According to HSEsol, the (100) surface plane of GaInNa<sub>2</sub>Se<sub>4</sub> (I-4, #82) (13.4 Å thick film) has an electron affinity of 3.89 eV.
According to HSE, the neutral Vac<sub>Se</sub> defect in Hf<sub>5</sub>Se<sub>4</sub> (I4/m, #87) (27-atom supercell) has a density of states within about 0.4 eV of the Fermi level of 0.433 states/eV per atom.
At the MACE-MPA-0 (machine-learned potential) level, Sr5N2Se2 (C2/m) shows a lowest optical phonon at the zone centre (negative if imaginary) of 35.10 cm⁻¹.
According to PBEsol+D3(BJ), the (100) surface of BaHgAsF (P4/nmm) (4.4 Å film) has a surface energy of 1.05 J/m2.
According to HSE, the neutral Vac<sub>Br</sub> defect in Br<sub>6</sub>GeRbSb (P312, #149) (27-atom supercell) has a calculated gap between filled and empty levels of 1.353 eV, a net spin moment of the cell of 1 μB and a largest spin moment on one atom of 0.358 μB.
At the GGA-PBEsol level, a neutral Y vacancy (16-fold site) in Y4Ni2InSn4 (P-1) (33-atom cell, from the pure elements) shows a formation energy of 3.25 eV.
According to WC, the Sn<sub>Ga</sub> defect (site 1 of 3) in AlAs<sub>8</sub>Ga<sub>7</sub> (Fmm2, #42) (1 out of 21) has a calculated widest gap near the Fermi level of 0.434 eV and a calculated gap between filled and empty levels of 0.000 eV.
According to r²SCAN, the neutral Vac<sub>Co</sub> defect (next to 5 Co, 2 Ni and 6 Ti) in Co<sub>6</sub>NiTi<sub>5</sub> (C2/m, #12) (24 atoms per supercell, pure elements as reference) has a formation energy of 0.59 eV.
At the GGA-PBEsol level, the Rh<sub>Ni</sub> defect in Cu<sub>2</sub>NiPt (I4/mmm, #139) (1 out of 8) shows a density of states within about 0.4 eV of the Fermi level of 1.358 states/eV per atom, a spin polarisation near the Fermi level of -8.80 %, a net spin moment of the cell of 1.662 μB and a largest spin moment on one atom of 0.187 μB.
At the GGA-PBEsol level, the (10-10) surface plane of Al<sub>3</sub>Ge<sub>2</sub>NiY<sub>3</sub> (P-62m, #189) (11.9 Å thick film) shows a surface energy of 1.26 J/m2.
At the r²SCAN level, Na<sub>5</sub>O<sub>4</sub>PTe (P4/nmm, #129) shows a mean electron effective mass of 0.38 m_e.
At the MACE-MPA-0 (machine-learned potential) level, the In<sub>Al</sub> defect in Ag<sub>3</sub>AlLa (I4mm, #107) (1 out of 5) shows a substitution energy of 0.24 eV.
At the HISS level, IMg<sub>2</sub>S<sub>2</sub>Te<sub>5</sub>Zn<sub>6</sub> (P1, #1) (small pair separation) (remark: doubtful) shows a calculated widest gap near the Fermi level of 1.804 eV.
At the PET-OMAD-S (machine-learned potential) level, a neutral N interstitial in Mg3AgIn12 (P4/mmm) (32-atom cell, from the pure elements) shows a formation energy of 0.47 eV.
At the GGA-PBEsol level, the (110) surface plane of CoGaTi<sub>2</sub> (P4/mmm, #123) (3.9 Å thick film) shows a surface energy of 1.84 J/m2.
According to r²SCAN, cubic antiperovskite Ca<sub>3</sub>GeO (Pm-3m, #221) has a volume of 21.0 Å³/atom. In experiments on it, the volume is 21.14 Å³/atom (diffraction).
At the DD-RSH-CAM level, Br<sub>6</sub>PbRb<sub>4</sub> (R-3c, #167) shows a calculated widest gap near the Fermi level of 6.291 eV and a calculated gap between filled and empty levels of 6.291 eV.
According to HSE12s, a (110) film of IrRh<sub>4</sub> (t<sub>film</sub> ≈ 8 Å, surface ∥ parent {210}_cubic, outermost Rh → Cu) has a calculated band gap of 0.00 eV.
According to vdW-DF3-opt2, the neutral Vac<sub>B</sub> defect (site 2 of 2) in B<sub>3</sub>Ga<sub>2</sub>P<sub>5</sub> (Imm2, #44) (30 atoms per supercell, pure elements as reference) (remark: doubtful: it includes the strain energy of another functional's geometry) has a formation energy of 2.81 eV.
According to GGA-PBEsol, Fe substituting for Mn (8-fold site) in VMn2Se3 (Pm) (1 in 8) has a net spin moment of the cell of 1.001 μB and a largest spin moment on one atom of 3.796 μB.
At the PET-OMAD-S (machine-learned potential) level, NbP<sub>2</sub>Ta (Pm, #6) shows an energy of mixing from TaP and NbP in the Cmcm structure of -0.711 meV/atom.
According to r2SCAN+rVV10, the (001) surface plane of Cr<sub>2</sub>Pt<sub>4</sub>Rh<sub>3</sub> (C2/m, #12) (7.6 Å thick film) (remark: not the ground state; doubtful) has a work function of 4.76 eV.
According to rev-vdW-DF2, Te substituting for Sb (next to 3 Ga and 1 In) in InGa3PSb3 (Amm2) (1 in 12) has a calculated gap between filled and empty levels of 0.000 eV.
At the GGA-PBEsol level, the neutral Vac<sub>Zr</sub> defect (15-fold site) in FeSb<sub>5</sub>Zr<sub>10</sub> (C2, #5) (32 atoms per supercell, pure elements as reference) shows a formation energy of 2.40 eV.